Simulation summary

Compound; Space group; Case; Theory; Remark; Work function [eV]; lab value
CoNiSi₂; Pmc2₁; (010) facet, slab thickness = 17.5 Å; r²SCAN; -; 4.17; -
platinum ditelluride; -; (10-10)-oriented film, approx. thickness 14 Å, S instead of the outermost Te; GGA-PBE; -; 5.56; -
NiCuO₄; Imma; (110) facet, slab thickness = 4.0 Å; GGA-PBE; -; 6.60; -
FeCo₂Ni₂; -; (100)-oriented film, film thickness ~11 Å, plane indexed on the ordered lattice, Pt replacing the outermost Co atoms; GGA-PBE; -; 5.23; -
W₂GeSi₃; Amm2; (010) facet, slab thickness = 9.1 Å; GGA-PBE; -; 4.38; -
strontium; -; (10-10)-oriented film, approx. thickness 11 Å, Ba instead of the outermost Sr; HSE; -; 2.33; -
WMoN2; Imm2; (100) surface, 7.1 Å film; rev-vdW-DF2; -; 4.70; -
BaAgO₂; -; (001)-oriented film, film thickness ~9 Å, plane indexed on the ordered lattice, K replacing the outermost Ba atoms; HSEsol; -; 5.63; -
PtAgCuZn; -; (110)-oriented film, with a thickness of about 9 Å, orientation given in the ordered crystal's own axes; r²SCAN; -; 4.85; -
CoCuAl; F-43m; (110) facet, slab thickness = 5.8 Å; LDA; -; 4.89; -
Ti₂NbN₃; I4/mmm; (001) facet, slab thickness = 12.9 Å; GGA-PBEsol; -; 3.14; -
Cu₃Sn; P6₃/mmc; (0001) facet, slab thickness = 6.5 Å; r²SCAN+D3(BJ); -; 4.60; -
B20 nickel monosilicide; P2₁3; (001) facet, slab thickness = 6.7 Å; LDA; -; 4.86; NiSi (Pnma): work function = 4.82 eV
TiTaC; Imma; (110) surface, 6.5 Å film; r²SCAN; -; 3.96; -
SnBi; I-4m2; (100) surface, 18.6 Å film; r²SCAN; -; 4.03; -
NbSiC2; P63mc; (11-20) surface, 4.8 Å film; GGA-PBEsol; -; 4.08; -
GdPd₂P₂; I4/mmm; (100) facet, slab thickness = 6.2 Å; r²SCAN; -; 4.17; -
B2 IrAl; -; (110) facet, slab thickness = 4.2 Å; GGA-PBE; -; 4.97; -
Ba₂ScCAs; P-6m2; (11-20) facet, slab thickness = 4.2 Å; AM05; -; 0.81; -
Ti; P6/mmm; (0001) surface, 12.1 Å film; GGA-PBE; -; 3.33; Ti (P63/mmc): work function = 4.6 eV ((0001) face)
trigonal barium disilicide; -; (11-20) facet, slab thickness = 4.0 Å; LDA; -; 3.55; -
Al₂SeS; -; neutral antisite Al on the Se sublattice (AlSe) in a sheet, supercell size: 36 atoms; revPBE+D3(BJ); doubtful; 4.44; -
CoNi₂Si₆; P-3m1; (10-10) facet, slab thickness = 13.2 Å; GGA-PBE; -; 4.76; -
B19 MoIr; -; (110) facet, slab thickness = 8.2 Å; GGA-PBE; -; 4.44; -
lanthanum tritelluride; Cmcm; ultrathin sheet, 2-layer slab; PBE+D3; -; 5.17; LaTe3 (Cmcm): work function = 4.7 eV (film, 20 nm, (010) face, Kelvin probe force microscopy immediately after exfoliation)
iron monoantimonide; P6₃/mmc; (11-20) facet, slab thickness = 6.0 Å; GGA-PBE; -; 4.47; -
lead(II) chloride; -; Te substitutional on Cl (TeCl) in a sheet, 12.5% Te-doped; RPBE; doubtful; 6.29; -
LaAu; -; (110)-oriented film, approximately 10 Å thick; GGA-PBEsol; -; 2.87; -
InAu₃O₂; R-3m; (0001) facet, slab thickness = 10.1 Å; GGA-PBEsol; -; 4.70; -
IrPtSi2; P21/m; (010) surface, 7.1 Å film; SCAN; -; 5.01; -
graphite (carbon); P6₃/mmc; ultrathin sheet, 3-layer slab; r²SCAN; -; 4.36; C (monolayer graphene, P63/mmc): work function = 4.52 eV (monolayer, scanning Kelvin probe force microscopy)
LiPdGa2; Fm-3m; (110) surface, 8.8 Å film; rev-vdW-DF2; -; 3.85; -